{"formula": "Al8Ir7Os", "sg": "Pm-3m", "case": "(321) facet", "xc": "GGA-PBEsol", "γ_surf [J/m²]": 2.74}
{"formula": "rhombohedral Sn2K2O3", "xc": "r2SCAN+rVV10", "atomic volume [A^3/atom]": 20.8, "lab value": "volume 21.28 Å³/atom (diffraction)"}
{"formula": "NbNaO2", "sg": "P63/mmc", "xc": "HSE06 hybrid DFT", "heat of formation [eV atom⁻¹]": -2.32}
{"formula": "In2Cs2O3", "sg": "P213", "xc": "r2SCAN, of the electrons alone, at long wavelengths", "refractive index": 2.094, "double refraction": 0.000}
{"formula": "NbTiBiSrO6", "sg": "F-43m", "xc": "r2SCAN meta-GGA", "lowest of the three principal plasma energies [eV]": 4.21, "second-largest principal plasma energy ħω_p as a fraction of the largest": 1, "solar absorptance α_s (flat surface) [%]": 37, "visible light transmittance of a film 10 nm thick [%]": 85, "−ε′/ε″ (633 nm)": 2.21, "reflectivity R(λ = 633 nm) [%]": 71}
{"formula": "Al2CuAgTe4", "sg": "I-4", "xc": "r2SCAN+rVV10", "magnetic moment per atom [μB per atom]": 0.00}
{"formula": "AlCuS2", "sg": "P-4m2", "case": "temperature: 300", "xc": "Boltzmann equation in PET-MAD, on a structure that the potential relaxed and DFT didn't", "κ_C/(κ_P + κ_C) at room temperature (phonon BTE, ML potential) [%]": 1.12, "4-phonon scattering normalised by total scattering for heat-transporting modes at room temperature (phonon Boltzmann equation, MLFF) [%]": 17.4, "κ-weighted median phonon MFP (MLIP, BTE, 300 K) [nm]": 137.4, "lattice contribution to the a-axis thermal conductivity at room temperature (MLFF + BTE) [W/(m·K)]": 10.29, "b-axis lattice thermal conductivity at room temperature (machine-learned interatomic potential, phonon BTE) [W/(m·K)]": 10.29, "c-axis lattice thermal conductivity at room temperature from the Boltzmann transport equation with a machine-learned potential [W/(m·K)]": 6.18}
{"formula": "TlSbTe2", "sg": "R-3m", "xc": "HSE06 with spin-orbit coupling", "E_g (HSE06+SOC) [eV]": 0.00, "E_inv (HSE06, negative for inverted bands) [eV]": 0.01, "topological gap (HSE06) [eV]": 0.00}
{"formula": "TiCu2O4", "sg": "I41/amd", "case": "temperature: 300", "xc": "Boltzmann equation in r2SCAN+U", "mean phonon Γ/ω at room temperature (r2SCAN+U BTE) [%]": 1.59, "coherence fraction κ_C/κ_L at room temperature (r2SCAN+U, BTE) [%]": 4.01}
{"formula": "SmRhSe3", "sg": "Pnma", "xc": "r2SCAN meta-GGA", "shear modulus G [GPa]": 40, "Young's modulus (Y) [GPa]": 105}
{"formula": "In4SCl3", "sg": "Pm-3m", "xc": "r2SCAN+rVV10", "heat of formation [eV atom⁻¹]": -0.72}
{"formula": "Ga2Ba4NaB8O18Br3", "sg": "P42nm", "xc": "r2SCAN meta-GGA", "maximum thickness-extensional electromechanical coupling k_t² [%]": 1.5, "piezoelectric charge coefficient d_33 along the direction of its maximum [pC/N]": 2.8, "piezoelectric coefficient e_33 along the direction of its maximum [C/m2]": 0.37, "maximum e31,f [C/m2]": 0.18, "maximum longitudinal piezoelectric voltage coefficient [mV m/N]": 44.4, "max. harvester FoM e31,f²/ε [GPa]": 0.5}
{"formula": "Ta5Fe6GeSb4", "sg": "R3m", "xc": "r2SCAN meta-GGA", "atomic volume [A^3/atom]": 16.2}
{"formula": "Bi2OCl2F2", "sg": "R-3m", "xc": "a learned potential, on a structure that the potential relaxed and DFT didn't", "volume after relaxation with a machine-learning interatomic potential instead of DFT [A^3/atom]": 21.22, "ΔE_f with both energy and relaxation from an ML potential instead of DFT [eV atom⁻¹]": -1.453, "machine-learned force field energy above the hull of competing phases (MLFF-optimised geometry, not optimised by DFT) [meV atom⁻¹]": 201}
{"formula": "Cs4RbInPb8", "sg": "R-3m", "xc": "r2SCAN+rVV10", "heat of formation [eV atom⁻¹]": -0.32}
{"formula": "AlLi2BS4", "sg": "I-4", "xc": "r2SCAN meta-GGA", "B_0 [GPa]": 60}